Lattice constant a, by material and method

double perovskite Sr2CrWO6. Calculations give 7.784 Å with DFT (PBEsol). Experiment gives 7.832 Å (double perovskite), 7.82 Å (polycrystal, X-ray Rietveld refinement) and 7.818 Å (X-ray powder diffraction).

Th3Ge2 (P4/mbm). Calculations give 7.997 Å with DFT (r2SCAN). Experiment gives 7.971 Å (tetragonal) and 7.96 Å (x-ray diffraction).

C15 LaNi2 (Fd-3m). Calculations give 7.375 Å with DFT (PBE), 7.233 Å with DFT (PBEsol) and 7.31 Å with DFT (r2SCAN). Experiment gives 7.353 Å (diffraction), 7.34 Å (C15) and 7.387 Å (diffraction).

KBiO3 (Pn-3). Calculations give 10.04 Å with DFT (r2SCAN). Measurements give 10.016 Å (KSbO3 type).

DyAu2In (Fm-3m). Calculations give 6.897 Å with DFT (PBEsol). Measurements give 6.885 Å.

half-Heusler ZrCoSb (F-43m). Calculations give 5.974 Å with DFT (LDA), 6.032 Å with vdW-DF-cx, 6.097 Å with DFT (PBE), 6.115 Å with BEEF-vdW, 6.028 Å with PBE0, 6.024 Å with DFT (PBEsol), 6.03 Å with PBE+D3 and 6.147 Å with rVV10. In the lab it is 6.068 Å (MgAgAs type (half-Heusler)) and 6.074 Å (300 K, powder XRD).

Ca3In (Fm-3m). Calculations give 8.05 Å with DFT (r2SCAN), 8.058 Å with DFT (PBE) and 7.929 Å with DFT (PBEsol). Experiment gives 7.86 Å (Fe3Al type (D0_3)).

gamma-Ag9In4. Calculations give 9.932 Å with DFT (r2SCAN). Measurements give 9.922 Å (Al4Cu9 type).

matlockite-type BiOCl. Calculations give 3.851 Å with DFT (LDA), 3.887 Å with r²SCAN+rVV10, 3.91 Å with vdW-DF3-opt2, 3.869 Å with hybrid DFT (HSE06), 3.88 Å with DFT (PBEsol), 3.894 Å with DFT (r2SCAN), 3.909 Å with DFT (PBE) and 3.894 Å with vdW-DF-cx. Experiment gives 3.898 Å (tetragonal) and 3.883 Å (tetragonal).

eta-Mo6Co6C. Calculations give 10.85 Å with DFT (PBE). Experiment gives 10.903 Å (powder, 295 K, X-ray diffraction).

CH6BF4N3 (R3m). Calculations give 7.373 Å with HSE06+D3. Experiment gives 7.452 Å (diffraction).

B1 LaBi. Calculations give 6.555 Å with DFT (PBEsol) and 6.656 Å with DFT (PBE). Experiment gives 6.578 Å (NaCl type), 6.58 Å (NaCl type) and 6.57 Å (NaCl type (B1)).

β-BaZn2As2 (I4/mmm). Calculations give 4.111 Å with DFT (r2SCAN), 4.158 Å with DFT (PBE) and 4.082 Å with DFT (PBEsol). In the lab it is 4.12 Å (powder, XRD).

Zr2SnC MAX phase. Calculations give 3.338 Å with DFT (PBEsol), 3.379 Å with DFT (r2SCAN), 3.378 Å with DFT (PBE), 3.416 Å with LAK, 3.315 Å with DFT (LDA), 3.349 Å with PBE0, 3.35 Å with hybrid DFT (HSE06) and 3.325 Å with HSEsol. Measurements give 3.35 Å (MAX phase).

Dy2Co7B3 (P6/mmm). Calculations give 5.018 Å with DFT (PBE). In the lab it is 5.04 Å (diffraction), 5.049 Å (298 K) and 5.046 Å (298 K).

C14 Laves phase ThMn2 (P63/mmc). Calculations give 5.534 Å with DFT (r2SCAN). Experiment gives 5.479 Å (MgZn2 type), 5.476 Å (MgZn2 type (C14)), 5.485 Å (C14) and 5.48 Å (C14).